BaLa2O4 [P6_3mc, #186] | HSE06 | theoretical bandgap energy 4.3 eV
luzonite-type InGa3As4(100) slab | r²SCAN+rVV10 | surface energy σ 1.0 J m⁻²
CsAlSe2 [C2/c, #15] | r2SCAN | bulk modulus B 15 GPa
Ni2PtGa [P4/mmm, #123] | r2SCAN | formation energy -0.4 eV atom⁻¹
La2O2(CN2) [P-3m1, #164] | DD-RSH-CAM | theoretical fundamental gap at the DD-RSH-CAM level 6.09 eV
GeAs [C2/c] | HSE06 | theoretical direct band gap 1.85 eV [experiment: GeAs (monoclinic layered, C2/m): band gap = 0.8 eV (single crystal, 77 K, scanning tunnelling spectroscopy)]
CuBeTe2 [R3m, #160] | r2SCAN | product of bulk resistivity and electron mean free path 21.0 10⁻¹⁶ Ω m² | resistivity–mean free path product along the most favorable axis 17.9 10⁻¹⁶ Ω m² | resistivity × electron MFP, worst axis 32.2 10⁻¹⁶ Ω m² | current spin polarization (I_maj − I_min)/(I_maj + I_min) 0.00 %
Ce2ZrO6 [C2/c, #15] | r2SCAN | average volume per atom 13 Å³ per atom
NbRuSb half-Heusler, elements: metals | r2SCAN | minimum site-exchange energy of two unlike atoms 3.45 eV
ScSiSe3 [R-3] | r²SCAN+rVV10 | net magnetic moment μ 0.0 μ_B/atom
HfHg(001) slab [P4/nmm, #129] | r2SCAN | electron work function 4.2 eV
Ag2GaO4(105) slab [I4_1/amd, #141] | r2SCAN | surface energy σ 0.7 J m⁻²
Rb2MgSnSe4 [I-42m] | r²SCAN+rVV10 | formation energy -1.2 eV atom⁻¹
Cs2Hg2I4Br2·H2O [Pc], (102) surface | r²SCAN+rVV10 | surface energy σ 0.2 J m⁻²
Mn3Pd2 [Pmmm] | r²SCAN+rVV10 | bulk modulus B 129 GPa
CdIn4Sb4Se [R3m, #160] | r²SCAN+rVV10 | formation energy -0.3 eV atom⁻¹
Ta4Rh9Pt7(120) slab [Pm, #6] | r2SCAN | surface energy σ 2.5 J m⁻²
MgNi4Sn [F-43m, #216] | r2SCAN | net magnetic moment μ 0.0 μ_B/atom
CsNb16Si4Te8Se8 [P4/m, #83] | r²SCAN+rVV10 | average volume per atom 26 Å³ per atom
Co5Al3 [Cmmm, #65] | r2SCAN | average volume per atom 11 Å³ per atom
CsTlLa2Th2Ti2O12 [Pmma, #51] | r2SCAN | theoretical bandgap energy 2.2 eV
Cd(OH)F [R3m, #160] | HSE06 | theoretical bandgap energy 4.0 eV
TlScHf2N2 [P6_3/mmc, #194], neutral V_N center | LDA | vacancy-induced change in total magnetic moment 0.00 Bohr magnetons
La4Si4O13(100) slab [P-1, #2] | r2SCAN | surface energy σ 0.8 J m⁻²
olivine-type CaMnGeO4 | r²SCAN+U | largest atomic magnetic moment 4.17 Bohr magnetons | spontaneous magnetization 0.00 T | energy advantage of parallel spin alignment over the best alternative arrangement -7 meV per magnetic atom
Mo3As4 [P63/m] | r²SCAN+rVV10 | formation energy -0.2 eV atom⁻¹
Ti3W2NiCu3 [I4mm, #107] | r2SCAN | phonon-limited resistivity at 300 K along the most conductive direction (r2SCAN) 16.54 micro-ohm cm | r2SCAN electrical resistivity anisotropy ratio (max/min) 4.35 | r2SCAN electron-phonon resistivity at 77 K in the Ziman approximation 3.14 micro-ohm cm | phonon-limited temperature coefficient of resistivity α (r2SCAN, 300 K) 0.372 % per K | Drude momentum relaxation time at T = 300 K calculated with r²SCAN 16.5 fs | unscreened plasma frequency ω_p from the r²SCAN functional 3.65 eV
Cu16Be7SnGeSi7Te32 [P-42m] | HSEsol | average volume per atom 25 Å³ per atom
HgHfSe2 [P-3m1] | r²SCAN+rVV10 | modulus of rigidity (G) 13 GPa | elastic modulus (E) 33 GPa
orthorhombic Ba2SiO4 [Pnma], (001) surface | r2SCAN | IE (semilocal DFT) 4.33 eV | depth of the conduction band minimum below the vacuum level in semilocal DFT -1.07 eV
Cu2Ga [P-62m, #189] | r2SCAN | bulk modulus B 138 GPa
Mn3Pt4Al [P4/mmm] | r2SCAN | crystallographic density D_x 13.82 g cm⁻³ | energy relative to the most stable decomposition products 1 meV/atom | crystal binding energy relative to isolated atoms 5.35 eV atom⁻¹ | DOS(E_F) 0.12 per eV per atom